We ran GGA-PBE on O8Si3Sn (C2, No. 5) and found that its calculated bandgap energy is 3.4 eV.
We ran PBE+D2 on δ3-MoN (ε_[0001] = +3.6%, uniaxial) and found that its calculated bandgap energy is 0.0 eV. In the lab, unstrained MoN (P63mc) shows a band gap of 0 eV (a metal, no gap).
When Ag2GaInS4 (I-4, No. 82) (+1.8% [001]/[100] shear strain) is calculated with HSE06@PBE, the calculated bandgap energy is 1.7 eV.
When α-Si2W (-2.4% biaxial strain parallel to (001)) is calculated with GGA-PBEsol, the calculated bandgap energy is 0.0 eV. In experiments on Si2W (hexagonal, P6222), the band gap is 0.4 eV (film, from temperature dependence of resistivity, resistivity versus temperature).
We ran DFT-LDA on pyrite-type RuS2 (Pa-3) (started as pyrite) and found that its calculated bandgap energy is 0.8 eV. When it is measured, the band gap is 1.22 eV (single crystal, optical absorption).
When AsB4P2Sb (Pmm2, No. 25) (ε_[001] = +2%, uniaxial) is calculated with GLLB-SC, the calculated bandgap energy is 0.9 eV.
We ran GGA-PBEsol on Hf2O10TiZr2 (R-3m, No. 166) and found that its calculated bandgap energy is 2.0 eV.
When WRe3O12 (Pmm2) (-0.8% uniaxial strain along [100]) is calculated with rVV10, the calculated bandgap energy is 0.0 eV.
When BeLiP (P4/nmm, No. 129) (at the lattice parameters of LiBeAs) is calculated with HSE06@PBE, the calculated bandgap energy is 1.9 eV.
When MoS8W3 (P-6m2, No. 187) (external pressure of 6 GPa) is calculated with GFN1-xTB (tight binding), the calculated bandgap energy is 1.1 eV. As measured, Mo0.25W0.75S2 (alloy, P63/mmc) has an optical gap of 1.9 eV (1 layer, reflectance contrast at room temperature).
We ran HSE on Ge2MgO5 (Cmcm, No. 63) (external pressure of 5 GPa) and found that its calculated bandgap energy is 4.5 eV.
We ran GGA-PBE on Ga2STe (P4/mmm, No. 123) (external pressure of 2 GPa) and found that its calculated bandgap energy is 0.0 eV.
When MoN2Ti3 (Imm2, No. 44) (ε_[010] = +0.75%, uniaxial) is calculated with MS2, the calculated bandgap energy is 0.0 eV.
When HfSi3C2Ge2 (P3m1) (at 8 GPa) is calculated with PW91, the calculated bandgap energy is 0.0 eV.
We ran GGA-PBE on As8NbTaW2 (Cm, No. 8) (-3% biaxial strain parallel to (100)) and found that its calculated bandgap energy is 0.0 eV.
When InGa3TeSe3 (P3m1) (-0.8% biaxial strain in the (0001) plane) is calculated with PBE+D3(BJ), the calculated bandgap energy is 0.5 eV.
We ran HSEsol on Au2BiS4Sb (Cc, No. 9) and found that its calculated bandgap energy is 1.9 eV.
When As3In4N8Y (P3m1, No. 156) is calculated with revTPSS, the calculated bandgap energy is 0.0 eV.
When cubic perovskite O3PbTi (external pressure of 12 GPa) is calculated with WC, the calculated bandgap energy is 1.5 eV.
We ran GGA-PBE on Ge2N8SiSn3 (Pm, No. 6) and found that its calculated bandgap energy is 0.8 eV.
We ran r²SCAN on CdO3Sn (R32, No. 155) and found that its calculated bandgap energy is 1.0 eV. When CdO3Sn (perovskite) is measured, the band gap is 3.0 eV.
When a two-dimensional structure of Mo2SSe3 (biaxial strain ε∥ = -0.8%) is calculated with HSE06@PBE, the calculated bandgap energy is 2.0 eV.
We ran GGA-PBE on Si3Sn2 (Imm2, No. 44) (+1.5% [100]/[001] shear strain) and found that its calculated bandgap energy is 0.0 eV.
When Mg2S3SeZn2 (P3m1, No. 156) is calculated with GGA-PBE, the calculated bandgap energy is 1.9 eV.
We ran r²SCAN on fcc Ca and found that its calculated bandgap energy is 0.0 eV. In experiments on it, the band gap is 0 eV (fcc, a metal, no gap).
When O6Sn2SrZn (R3, No. 146) (at the lattice parameters of ZnCdSn2O6) is calculated with GGA-PBE, the calculated bandgap energy is 1.6 eV.
We ran GGA-PBEsol on MgO4SiZn (I212121, No. 24) (+4.5% [010]/[100] shear strain) and found that its calculated bandgap energy is 3.4 eV.
When HfS7SeSn3 (P3m1, No. 156) (external pressure of 6 GPa) is calculated with GLLB-SC, the calculated bandgap energy is 1.0 eV.
When zinc-blende TeZn (+3.6% (001) biaxial strain, out-of-plane dimension fixed) is calculated with r²SCAN, the calculated bandgap energy is 1.4 eV. In experiments on unstrained TeZn (cubic, F-43m), the band gap is 2.25 eV (300 K).
When CdO3V (Cmmm, No. 65) is calculated with B3LYP, the calculated bandgap energy is 2.0 eV.
When HfPtSe2Te2 (P2/m, No. 10) is calculated with GGA-PBEsol, the calculated bandgap energy is 0.0 eV.
We ran PBE0@PBE on LiNbO3 (Cmcm, No. 63) and found that its calculated bandgap energy is 6.0 eV. When LiNbO3 (R3c) is measured, the band gap is 4.0 eV (approximate).